| Formula | Space group | Case | experiment | Theory | Remark | Result |
|---|---|---|---|---|---|---|
| zinc(II) oxide (ZnO) | F-43m, cubic | -0.8% biaxial strain parallel to (110) | unstrained ZnO (zinc blende, F-43m): band gap = 3.27 eV | PBEsol | - | theoretical lowest direct band-gap energy E<sub>dir</sub> 0.612 eV |
| ZrIrSb | F-43m | on the lattice of ZrIrBi | unstrained ZrIrSb (F-43m): optical gap = 1.9 eV (diffuse reflectance) | HSE06 | - | theoretical band-gap energy 1.9 eV |
| Pb<sub>3</sub>SnSe<sub>3</sub>Te | R3m, rhombohedral | -3% biaxial strain parallel to (0001) | - | PBEsol | - | strain energy E<sub>s</sub> 11.34 meV per atom; average in-plane stress (tensile positive) -2.119 GPa |
| HfPdGa<sub>2</sub> | P4/mmm, tetragonal | - | - | SevenNet-0 (machine-learned potential) | without LO-TO splitting | highest optical phonon frequency at Γ 162 1/cm |
| Nb3WMo4 | P4/mmm | - | - | PBEsol | - | lowest optical phonon frequency at Γ (imaginary shown as negative) 64.76 1/cm |
| SrTiPt<sub>2</sub>Al | I-4m2, tetragonal | - | - | PET-MAD-S 1.6 (machine-learned potential) | - | B<sub>0</sub> 97 GPa |
| RbRhSe<sub>2</sub> | R-3m, rhombohedral | using the CsRhSe<sub>2</sub> cell parameters | - | DD-r²SCANH | - | theoretical lowest direct band-gap energy E<sub>dir</sub> 1.715 eV |
| Sb<sub>2</sub>Ga<sub>3</sub>BP<sub>6</sub> | Pmm2, orthorhombic | - | - | HSE06 | - | density of electronic states g(E) within roughly 0.4 eV on either side of the Fermi level 0.089 states/eV per atom |
| Sc<sub>2</sub>S | P4/nmm, tetragonal | +0.75% biaxial strain parallel to (100) | - | PET-OMat-S (machine-learned potential) | - | strain energy E<sub>s</sub> 0.673 meV per atom; average in-plane stress (tensile positive) 0.708 GPa |
| Ag<sub>2</sub>InO<sub>4</sub> | I4<sub>1</sub>/a, tetragonal | - | - | SevenNet-0 (machine-learned potential) | - | B<sub>0</sub> 119 GPa |
| Mg8Cu2AlZn | P422 | +1% uniaxial strain along [001] | - | r2SCAN | - | average Poisson strain -0.214 % |
| Ti<sub>2</sub>HfVGe<sub>2</sub> | P-4m2, tetragonal | - | - | RPA@r²SCAN | - | formation enthalpy -0.5 eV/atom |
| zinc silicon arsenide (ZnSiAs<sub>2</sub>) | R3m, rhombohedral | P = 3 GPa | - | SCAN | - | density of electronic states g(E) within roughly 0.2 eV on either side of the Fermi level 0.109 states/eV per atom |
| 2H-AuAlO<sub>2</sub> | P6<sub>3</sub>/mmc, hexagonal | - | - | LDA+U | - | atomic volume 11 Å³ per atom |
| AlSiO3 | P-31m | - | - | r²SCAN+D3(BJ)-ATM | - | atomic volume 11 Å³ per atom |
| Nb<sub>2</sub>ReZn | P4/mmm, tetragonal | - | - | HSEsol | - | C13 190.9 GPa; C33 206.6 GPa; C44 113.2 GPa; Poisson's ratio (Voigt–Reuss–Hill average) 0.338; polycrystalline longitudinal sound velocity 5.223 km s⁻¹; polycrystalline shear wave velocity 2.586 km s⁻¹ |